Task: estimate the DFT (r2SCAN) result for MgAl2O4 spinel (Fd-3m).
Answer: average sound velocity v<sub>m</sub> 5.99 km/s, highest acoustic velocity v<sub>max</sub> over all propagation directions 10.65 km/s, minimum sound velocity over all directions 4.16 km/s, characteristic acoustic impedance of the polycrystalline material 35.0 MRayl and Cahill minimum thermal conductivity κ<sub>min</sub> at 300 K 1.66 W/mK

Task: estimate the DFT (r2SCAN) result for Pd<sub>5</sub>GeSb (P4/mmm).
Answer: B<sub>0</sub> 161 GPa

Q: What does DFT (r2SCAN) give for Cu2ScSe3 (C2/m)?
A: The magnetic moment is 0.00 μB/atom.

Q: What does DFT (r2SCAN) give for CaAs3 (P-1)?
A: The rigidity modulus is 28 GPa and the elastic modulus (E) is 70 GPa.

Q: What does Meep, on r2SCAN give for LiHoRh<sub>2</sub> (Fm-3m)?
A: The wire-grid extinction ratio (ER) at λ = 365 nm is 21.5 dB and the wire-grid polarizer transmittance at 365 nm is 65 %.

Task: estimate the hybrid DFT (HSE06) result for TlLaF<sub>4</sub> (P4/mmm).
Answer: formation enthalpy -3.48 eV/atom

Task: estimate the DFT (r2SCAN) result for NaPd<sub>2</sub>AuSi<sub>2</sub> (Imma).
Answer: computed energy gap 0.00 eV

Q: What does r2SCAN, for the best-conducting or the mean polarisation give for Sc<sub>2</sub>SbTe (R-3m) (remark: above a zero of ε1 at 1.06 eV that is too damped to count)?
A: The energy of the first plasmon for the polarisation of highest conductivity or averaged over polarisations is 16.10 eV.

Q: What does DFT (r2SCAN) give for a (0001) slab of CaMg<sub>2</sub>P<sub>2</sub> (P-3m1)?
A: The surface energy per unit area is 0.77 J/m².

Task: estimate the G0W0@r2SCAN result for alpha-quartz germania.
Answer: computed minimum direct G0W0 band gap without excitonic effects 6.75 eV

Q: What does hybrid DFT (HSE06) give for TaCuAg2Te4 (P-42m, tetragonal)?
A: The computed smallest direct gap is 2.23 eV and the computed E<sub>gap</sub> with SO coupling is 1.65 eV.

Q: What does hybrid DFT (HSE06) give for lithium yttrium orthoborate (P2<sub>1</sub>/c)?
A: The computed energy gap is 6.59 eV.

Task: estimate the r2SCAN+rVV10 result for Cu2Sb-type manganese aluminum germanide (P4/nmm).
Answer: formation enthalpy -0.21 eV/atom

Task: estimate the r2SCAN+U result for Cs<sub>2</sub>CoSiO<sub>4</sub> (Cmc2<sub>1</sub>).
Answer: rigidity modulus 14 GPa and elastic modulus (E) 37 GPa

Q: What does hybrid DFT (HSE06) give for YPtBr (P-3m1)?
A: The computed energy gap is 1.16 eV.

Task: estimate the Boltzmann equation in r2SCAN result for hexagonal InGaO<sub>3</sub>.
Answer: fraction of the phonon thermal conductivity carried by interband tunneling at 300 K (r2SCAN BTE) 1.22 %, κ<sub>ph</sub> anisotropy ratio (max/min, 300 K, r2SCAN-BTE) 1.09, lattice thermal conductivity along the least conductive direction at 300 K (BTE, r2SCAN) 22.00 W/mK, mean relative phonon linewidth at 300 K (BTE, r2SCAN) 1.57 %, direction-averaged lattice contribution to the thermal conductivity at 300 K from Boltzmann transport theory at the r2SCAN level 23.27 W/mK and average lattice thermal conductivity at 300 K for a grain size of 20 nm (r2SCAN) 6.84 W/mK

Q: What does DD-r2SCANH with spin-orbit coupling give for Ti<sub>3</sub>SnO<sub>8</sub> (Immm)?
A: The computed energy gap is 3.74 eV.

Q: What does r2SCAN+U give for double perovskite Ba2CoReO6?
A: The rigidity modulus is 63 GPa and the elastic modulus (E) is 165 GPa.

Task: estimate the isotropic Eliashberg theory in r2SCAN result for Mg<sub>2</sub>Rh<sub>5</sub>SiB<sub>2</sub> (P4/mbm).
Answer: superconducting critical temperature T<sub>c</sub> from the isotropic Eliashberg equations 0.0 K

Q: What does DFT (r2SCAN) give for ScCrTeO<sub>6</sub> (P321) (remark: without LO-TO splitting)?
A: The highest-frequency Γ mode without LO–TO splitting is 745 1/cm.

Q: What does DFT (r2SCAN) give for YRuCu (Imma)?
A: The magnetic moment is 0.00 μB/atom.

Task: estimate the DFT (r2SCAN) result for Sc<sub>2</sub>HfN<sub>2</sub> (R-3m).
Answer: formation enthalpy -1.69 eV/atom

Task: estimate the DFT (r2SCAN) result for Sc<sub>3</sub>AlSi<sub>2</sub> (Immm).
Answer: mass per unit volume 3.22 g/cc, signed distance to the hull of all other phases (positive above) 40 meV/atom, cohesive energy per atom 4.89 eV/atom and Fermi-level density of states 0.56 per eV per atom

Task: estimate the DFT (r2SCAN) result for SrCa<sub>2</sub>WN<sub>4</sub> (Pbca).
Answer: mass per unit volume 5.08 g/cc, signed distance to the hull of all other phases (positive above) -7 meV/atom and cohesive energy per atom 5.39 eV/atom

Q: What does HSE06+D3 give for chalcostibite-type copper antimony diselenide?
A: The average volume per atom is 22.4 Å³/atom.

Task: estimate the DFT (PBEsol) result for NbIrGe (Pnma).
Answer: mass per unit volume 12.89 g/cc, signed distance to the hull of all other phases (positive above) 34 meV/atom and Fermi-level density of states 0.23 per eV per atom

Task: estimate the the bands' velocities (r2SCAN, with PBEsol's spin-orbit correction) result for Ta<sub>5</sub>W<sub>2</sub> (I4/mmm) (spin-orbit: if heavy).
Answer: r²SCAN intraband plasma frequency with spin-orbit coupling correction, if any 6.92 eV

Task: estimate the hybrid DFT (HSE06) result for Mg3ZnO4 (Cm).
Answer: computed smallest direct gap 4.32 eV, mass per unit volume 3.55 g/cc and signed distance to the hull of all other phases (positive above) 66 meV/atom

Q: What does DFT (r2SCAN) give for YZr<sub>2</sub>N<sub>3</sub> (Immm)?
A: The magnetic moment is 0.00 μB/atom.

Task: estimate the Meep, on r2SCAN+U with the gap of HSE06 result for CuCr2O4 (I41/amd) (gap: HSE06, wavelength: 233, period: 94, width: 28, height: 141).
Answer: wire-grid extinction ratio (ER) at λ = 233 nm 9.0 dB and wire-grid polarizer transmittance at 233 nm 73 %

Q: What does r2SCAN+rVV10 give for a (210) slab of Hg<sub>4</sub>BeS<sub>5</sub> (I-4) (remark: perhaps lowered by a distortion)?
A: The surface energy per unit area is 0.42 J/m².

Task: estimate the hybrid DFT (HSE06) result for diamond-cubic germanium.
Answer: average volume per atom 22.9 Å³/atom
When Ge (Fd-3m) is measured, the volume is 22.63 Å³/atom (diffraction).